Computed values

Bi2ScAlO6 [P4/mmm], at 1.5 GPa
functional: PBEsol
V/N: 11.7 Å³ per atom

ordered Ta0.5Nb0.5WCN [Pmm2], +4.5% biaxial strain in the (001) plane
functional: r²SCAN
V/N: 11.4 Å³ per atom

alpha-LiAlO2, -1.5% uniaxial strain along [0001]
functional: RPBE
V/N: 8.4 Å³ per atom
lab value: unstrained LiAlO2 (P41212): volume = 10.43 Å³/atom (345 K, diffraction)

Ag3CuAl8 [C222], -1.6% biaxial strain in the (001) plane
functional: r²SCAN
V/N: 16.3 Å³ per atom

AlB2-type ZrB2
functional: PET-MAD-S 1.6 (machine-learned potential)
V/N: 10.3 Å³ per atom
lab value: volume = 10.18 Å³/atom (diffraction)

ordered W0.5Mo0.5NI [P-6m2], at 5 GPa
functional: LDA
V/N: 14.9 Å³ per atom

Rb2AuCuO4 [Amm2]
functional: LDA+U
V/N: 19.1 Å³ per atom

CuCdZn4O6 [R3]
functional: WC
V/N: 12.2 Å³ per atom

ordered Hf0.25Ti0.75Si0.75Ge0.25 [Pm]
functional: PBEsol
V/N: 15.4 Å³ per atom

BaSrDyTaO6 [F-43m]
functional: PBE
V/N: 15.3 Å³ per atom

scheelite-type NaLaW2O8 [I-4], +1% uniaxial strain along [001]
functional: PET-OMat-S (machine-learned potential)
V/N: 14.5 Å³ per atom

HgCd3S2Se2 [P3m1]
functional: PBEsol
V/N: 26.7 Å³ per atom

ZrTiVN3 [P3m1], -1.6% uniaxial strain along [1-100]
functional: r²SCAN
V/N: 10.0 Å³ per atom

ordered Ta0.75Nb0.25C [Pmmm]
functional: r²SCAN
V/N: 11.2 Å³ per atom

MgSnCSe [R3m], -1.6% uniaxial strain along [11-20]
functional: RPBE
V/N: 23.1 Å³ per atom

ordered Ba0.5Ca0.5ZrO3 [Pm]
functional: PBEsol
V/N: 14.4 Å³ per atom

Th2Ag [I4/mcm]
functional: r²SCAN
V/N: 28.0 Å³ per atom
lab value: volume = 28.06 Å³/atom (diffraction)

MgZr2N3Br [P4/mmm]
functional: PET-OMAD-S (machine-learned potential)
V/N: 14.1 Å³ per atom

wurtzite HgS
functional: PET-MAD-S 1.6 (machine-learned potential)
V/N: 26.2 Å³ per atom
lab value: HgS (F-43m): volume = 25.05 Å³/atom (diffraction)

zinc-blende ZnS [F-43m], -1.2% biaxial strain in the (001) plane
functional: LDA
V/N: 18.5 Å³ per atom
lab value: unstrained ZnS (F-43m): volume = 19.78 Å³/atom (diffraction)

ordered InP0.5Sb0.5 [P3m1], at 3 GPa
functional: PET-MAD-S 1.6 (machine-learned potential)
V/N: 28.6 Å³ per atom

Ba2TiSnO6 [Pmm2], +1.5% uniaxial strain along [001]
functional: PBE
V/N: 14.1 Å³ per atom

TiNbMoSi6 [P2]
functional: MACE-MPA-0 (machine-learned potential)
V/N: 14.1 Å³ per atom

Ge2Bi2Te5 [R3m], +1.5% biaxial strain in the (0001) plane
functional: rev-vdW-DF2
V/N: 32.4 Å³ per atom

TiO2 [P3121]
functional: PBEsol
V/N: 19.7 Å³ per atom
lab value: TiO2 (P42/mnm): volume = 10.39 Å³/atom (diffraction)

zinc-blende GaN, +1% biaxial strain in the (110) plane
functional: LDA
V/N: 11.7 Å³ per atom
lab value: unstrained GaN (P63mc): volume = 11.52 Å³/atom (diffraction)

KScSn2O6 [Amm2]
functional: SevenNet-l3i5 (machine-learned potential)
V/N: 13.7 Å³ per atom

ordered Mg0.4Zn0.6O [R3m]
functional: rigid-ion Morse (force field)
V/N: 11.8 Å³ per atom

K2Br3 [R-3c], at 8 GPa
functional: CHGNet 0.3.0 (machine-learned potential)
remark: doubtful: it relaxed to a cell whose proportions differ from the given one's by over 8%
V/N: 27.0 Å³ per atom

ordered Mg0.25Cd0.25Zn0.5S [P3m1], +1.5% uniaxial strain along [11-20]
functional: PBE+D3(BJ)+U
V/N: 21.2 Å³ per atom

Ti2InC MAX phase
functional: LDA
V/N: 14.3 Å³ per atom

Ba2LaNbO6 [C2/m], -3% biaxial strain in the (001) plane
functional: PET-OMAD-S (machine-learned potential)
V/N: 15.6 Å³ per atom
lab value: unstrained Ba2LaNbO6 (C2/m): volume = 16.10 Å³/atom (diffraction)